L12 FeNi3 (Pm-3m): calculated and measured properties

### Lattice constant a
| source | value | notes |
|---|---|---|
| revPBE | 3.569 Å | calculated |
| PBEsol | 3.488 Å | calculated |
| r2SCAN | 3.514 Å | calculated |
| AM05 | 3.486 Å | calculated |
| PBE0 | 3.556 Å | calculated |
| HSEsol | 3.514 Å | calculated |
| HSE06 | 3.557 Å | calculated |
| LDA | 3.449 Å | calculated |
| LAK | 3.59 Å | calculated |
| optB86b-vdW | 3.514 Å | calculated |
| rVV10 | 3.56 Å | calculated |
| r²SCAN+D4 | 3.504 Å | calculated |
| OFR2 | 3.495 Å | calculated |
| PBE | 3.543 Å | calculated |
| measured | 3.552 Å | ordered Cu3Au type |
| measured | 3.555 Å | L1_2 |
| measured | 3.54 Å | L1_2 |
| measured | 3.545 Å | diffraction |

### Volume
| source | value | notes |
|---|---|---|
| r2SCAN | 10.85 Å³/atom | calculated |
| MEAM (force field) | 11.22 Å³/atom | calculated |
| r²SCAN-L | 10.95 Å³/atom | calculated |
| PBE0 | 11.25 Å³/atom | calculated |
| optB88-vdW | 11.03 Å³/atom | calculated |
| r²SCAN+D3 | 10.69 Å³/atom | calculated |
| BEEF-vdW | 11.37 Å³/atom | calculated |
| HSE06 | 11.26 Å³/atom | calculated |
| r²SCANh | 10.97 Å³/atom | calculated |
| PBE | 11.12 Å³/atom | calculated |
| PBEsol | 10.61 Å³/atom | calculated |
| vdW-DF3-opt2 | 10.85 Å³/atom | calculated |
| LDA | 10.25 Å³/atom | calculated |
| rMS-RPBEl | 10.84 Å³/atom | calculated |
| measured | 11.14 Å³/atom | diffraction |

### C11
| source | value | notes |
|---|---|---|
| HSE06 | 254 GPa | calculated |
| BLYP | 239 GPa | calculated |
| CHGNet 0.3.0 (machine-learned potential) | 147.7 GPa | calculated |
| PBEsol | 313.9 GPa | calculated |
| LDA | 349 GPa | calculated |
| PBE0 | 260 GPa | calculated |
| HSE06+D3 | 280 GPa | calculated |
| optB86b-vdW | 295.9 GPa | calculated |
| RPBE | 253 GPa | calculated |
| r²SCANh | 280 GPa | calculated |
| r2SCAN | 296 GPa | calculated |
| BEEF-vdW | 259 GPa | calculated |
| vdW-DF2 | 220 GPa | calculated |
| PBE | 275.8 GPa | calculated |
| measured | 246 GPa | 298 K |

### C44
| source | value | notes |
|---|---|---|
| rev-vdW-DF2 | 134 GPa | calculated |
| r2SCAN | 146 GPa | calculated |
| optB86b-vdW | 137 GPa | calculated |
| LDA | 159 GPa | calculated |
| BLYP | 99.8 GPa | calculated |
| PBE0 | 152 GPa | calculated |
| MEAM (force field) | 108.7 GPa | calculated |
| vdW-DF3-opt2 | 135 GPa | calculated |
| r²SCAN0 | 154 GPa | calculated |
| vdW-DF2 | 91.3 GPa | calculated |
| PBEsol | 148 GPa | calculated |
| MACE-MPA-0 (machine-learned potential) | 131.7 GPa | calculated |
| HSEsol | 155 GPa | calculated |
| HSE06 | 143 GPa | calculated |
| measured | 124 GPa | 298 K |
| measured | 123 GPa | rectangular parallelepiped resonance |

### Net moment
| source | value | notes |
|---|---|---|
| LDA | 1.156 μB/atom | calculated |
| r2SCAN | 1.319 μB/atom | calculated |
| MN12-SX | 1.394 μB/atom | calculated |
| r²SCANh | 1.48 μB/atom | calculated |
| B3LYP | 1.498 μB/atom | calculated |
| rSCAN | 1.308 μB/atom | calculated |
| HSE12s | 1.54 μB/atom | calculated |
| HSE06 | 1.522 μB/atom | calculated |
| PBE0 | 1.522 μB/atom | calculated |
| r²SCAN0 | 1.522 μB/atom | calculated |
| RPBE | 1.222 μB/atom | calculated |
| PBEsol | 1.179 μB/atom | calculated |
| vdW-DF-C09 | 1.175 μB/atom | calculated |
| PBE | 1.189 μB/atom | calculated |
| measured | 1.2 μB | saturation moment per atom, Cu3Au type, ordered, approximate |
| measured | 1.22 μB | saturation moment per atom, single crystal, 300 K, atomically ordered, volume magnetization |
| measured | 1.183 μB | saturation moment per atom, magnetic induction |

### C12
| source | value | notes |
|---|---|---|
| HSE06 | 134.3 GPa | calculated |
| SevenNet-l3i5 (machine-learned potential) | 161.7 GPa | calculated |
| LAK | 133 GPa | calculated |
| vdW-DF-cx | 175 GPa | calculated |
| rVV10 | 156 GPa | calculated |
| r²SCAN+D4 | 172 GPa | calculated |
| r2SCAN | 167.3 GPa | calculated |
| revPBE+D3 | 171 GPa | calculated |
| PBE0 | 149 GPa | calculated |
| LDA | 202 GPa | calculated |
| r²SCANh | 154 GPa | calculated |
| PBEsol | 178 GPa | calculated |
| PBE | 155.4 GPa | calculated |
| rev-vdW-DF2 | 164 GPa | calculated |
| measured | 148 GPa | 298 K |
| measured | 153.8 GPa | rectangular parallelepiped resonance |